Simulation summary

As measured, MgIn2S4 (Fd-3m) at ambient pressure has a volume of 21.80 Å³/atom (diffraction).
Task: estimate the r2SCAN result for MgIn2S4 in I422 (at 4 GPa).
Answer: average volume per atom 21 Å³/atom

Q: What does r2SCAN give for Sc9Al3N2 in P-3m1 (at 8 GPa)?
A: The average volume per atom is 17 Å³/atom.

Q: What does r2SCAN+rVV10 give for Zr3TaSe8 in C2/m?
A: The average volume per atom is 25 Å³/atom.

Q: What does PET-OMat-S (machine-learned potential) give for Co$_{3}$RuSi$_{8}$ in Cmmm, #65 (P = 8 GPa)?
A: The average volume per atom is 13 Å³/atom.

Q: What does MACE-MPA-0 (machine-learned potential) give for Cs3RbNa2BiAs in P3m1?
A: The average volume per atom is 45 Å³/atom.

Task: estimate the PBEsol result for U2Nb in I4/mmm.
Answer: average volume per atom 19 Å³/atom

Task: estimate the SevenNet-0 (machine-learned potential) result for tungsten digermanide in I4/mmm, #139.
Answer: average volume per atom 16 Å³/atom

Task: estimate the PBEsol result for PdY$_{3}$Zn$_{2}$ in P4/mmm, #123 (-2.4% [001] uniaxial strain).
Answer: average volume per atom 21 Å³/atom

When unstrained SrSnO3 (Pnma) is measured, the volume is 13.13 Å³/atom (diffraction).
Q: What does MACE-MPA-0 (machine-learned potential) give for tetragonal perovskite strontium stannate (-1.2% [110] uniaxial strain)?
A: The average volume per atom is 14 Å³/atom.

Task: estimate the r2SCAN result for CoIr$_{2}$W in I4/mmm, #139.
Answer: average volume per atom 14 Å³/atom

Q: What does rev-vdW-DF2 give for S$_{3}$Sb$_{4}$Se$_{2}$Te in P3m1, #156 (+0.75% [1-100] uniaxial strain)?
A: The average volume per atom is 27 Å³/atom.

Task: estimate the r2SCAN result for B$_{4}$PtV$_{3}$ in Pmmm, #47.
Answer: average volume per atom 9 Å³/atom

Task: estimate the PET-OMat-S+D3(BJ) (machine-learned potential) result for C5H5NSe3 in P-1.
Answer: average volume per atom 13 Å³/atom

Experiment gives POBr3 (Pnma) a volume of 29.13 Å³/atom (diffraction).
Q: What does r2SCAN+D3(BJ) give for phosphorus oxybromide in Aem2, #39?
A: The average volume per atom is 30 Å³/atom.

Q: What does PET-OMat-S (machine-learned potential) give for PuRuB4 in Cmmm (remark: not the ground state)?
A: The average volume per atom is 10 Å³/atom.

Measurements on unstrained Bi2O2Se (I4/mmm) find a volume of 18.49 Å³/atom (diffraction).
Task: estimate the PBEsol result for bismuth oxyselenide in I4/mmm, #139 (-2.4% [100] uniaxial strain).
Answer: average volume per atom 18 Å³/atom

Q: What does PET-OMat-S (machine-learned potential) give for HfRb$_{4}$S$_{4}$ in I-42m, #121 (P = 1 GPa)?
A: The average volume per atom is 41 Å³/atom.

Q: What does PET-MAD-S 1.6 (machine-learned potential) give for Ni4CuAgIn6 in P2/m (+1.6% uniaxial strain along [100])?
A: The average volume per atom is 18 Å³/atom.

Q: What does MACE-MPA-0 (machine-learned potential) give for Ni$_{7}$Rh$_{3}$ in C2/m, #12 (+2% biaxial strain parallel to (100))?
A: The average volume per atom is 12 Å³/atom.

Task: estimate the rev-vdW-DF2 result for PS3F in Pc (+2.4% biaxial strain in the (100) plane).
Answer: average volume per atom 23 Å³/atom

Q: What does r2SCAN give for InS$_{6}$Y$_{3}$ in Cmc2$_{1}$, #36 (-0.75% [100] uniaxial strain)?
A: The average volume per atom is 24 Å³/atom.

Q: What does PET-OMAD-S (machine-learned potential) give for Al$_{2}$As$_{2}$In$_{3}$Sb$_{3}$ in Cm, #8 (-1% biaxial strain parallel to (001))?
A: The average volume per atom is 29 Å³/atom.

Task: estimate the PBEsol result for AlLa$_{2}$ScSe$_{6}$ in Fm-3m, #225.
Answer: average volume per atom 24 Å³/atom

Q: What does rev-vdW-DF2 give for O$_{6}$Se$_{2}$Zr in P-3m1, #164?
A: The average volume per atom is 16 Å³/atom.